Computed values

monoclinic LiLa(CO$_3$)$_2$ (C2/c) by r2SCAN+rVV10 -> shear modulus 37 GPa, elastic modulus 99 GPa
tetragonal LiTi$_7$Al$_{24}$ (P4/mmm), (212) surface by r2SCAN meta-GGA -> surface energy σ 1.7 J m⁻²
orthorhombic CrVO4 (Cmcm) by r2SCAN+rVV10 -> volume per atom 11 Å³/atom [experimental value: volume = 11.38 Å³/atom (diffraction)]
trigonal Pb$_2$Bi$_2$Se$_5$ (P$\bar{3}$m1) by HSE06 hybrid DFT -> computed minimum direct energy gap 0.74 eV, computed band gap including spin-orbit coupling 0.00 eV
cubic LiTiCoGe (F$\bar{4}$3m) by DFT (PBEsol) -> density ρ 6.48 g cm⁻³, decomposition energy ΔE$_d$ (compound minus competing phases) -58 meV atom⁻¹
cubic BiPdTe (P2$_1$3) by r2SCAN+rVV10 -> shear modulus 32 GPa, elastic modulus 84 GPa
trigonal SrZn$_2$Sb$_2$ (P$\bar{3}$m1), (10$\bar{1}$3) surface by r2SCAN meta-GGA -> surface energy σ 0.5 J m⁻²
tetragonal Sr$_2$Ca$_2$In$_2$N (I4$_1$/amd), (103) surface by r2SCAN meta-GGA -> work function φ 2.7 eV
chalcopyrite AgGaS$_2$ (I$\bar{4}$2d) by HSE06 hybrid DFT -> computed band gap 2.3 eV [experimental value: band gap = 2.7 eV (chalcopyrite, 298 K)]
trigonal ScPt$_2$In$_2$ (P$\bar{3}$m1) by DFT (PBEsol) -> shear modulus 50 GPa, elastic modulus 133 GPa
tetragonal Fe$_2$CoAl (P4/nmm) by r2SCAN meta-GGA -> surface energy weighted by Wulff facet area fractions 2.41 J m⁻², Wulff shape flatness 1.02, degree of elongation of the equilibrium particle shape 1, sphericity of the Wulff shape 0.97, E$_{form}$ (5 nm NP) -0.039 eV/atom
orthorhombic Pd$_2$B (Pnnm), (120) surface by DFT (PBEsol) -> work function φ 5.1 eV